{"formula": "orthorhombic Pt3Zn3Ga2", "sg": "Pmm2, No. 25", "xc": "DFT (PBEsol)", "heat of formation [eV atom⁻¹]": -0.40}
{"formula": "rocksalt TiC", "experimental value": "volume 10.13 Å³/atom (diffraction)", "xc": "DFT (PBE)", "cell volume per atom [A^3/atom]": 10.2}
{"formula": "monoclinic In3AlN4", "sg": "C2/m, No. 12", "xc": "r2SCAN meta-GGA", "calculated minimum direct band gap [eV]": 1.688}
{"formula": "monoclinic CuCrO2", "sg": "C2/m, No. 12", "xc": "DFT (PBEsol)", "d_min(Cu–first shell) [angstrom]": 1.839, "distance from copper to the furthest atom in its first coordination sphere [angstrom]": 1.839}
{"formula": "orthorhombic ZrTaSiGe", "sg": "Pmmm, No. 47", "case": "at 12 GPa", "xc": "rev-vdW-DF2", "average DOS within approximately ±0.2 eV of the Fermi level [states/eV per atom]": 0.437}
{"formula": "rhombohedral ScIn2AlO6", "sg": "R3, No. 146", "xc": "SevenNet-0 (machine-learned potential)", "lowest zone-center optical phonon frequency (negative if imaginary) [1/cm]": 133.8}
{"formula": "monoclinic GaAlSb2", "sg": "Cm, No. 8", "case": "+2.25% shear strain between [100] and [010]", "xc": "PET-MAD-S 1.6 (machine-learned potential)", "energy relative to the unstrained structure [meV per atom]": 0.937, "shear stress τ [GPa]": 0.468}
{"formula": "Ge2Si", "sg": "P3m1", "xc": "DFT (PBEsol)", "cell volume per atom [A^3/atom]": 21.9}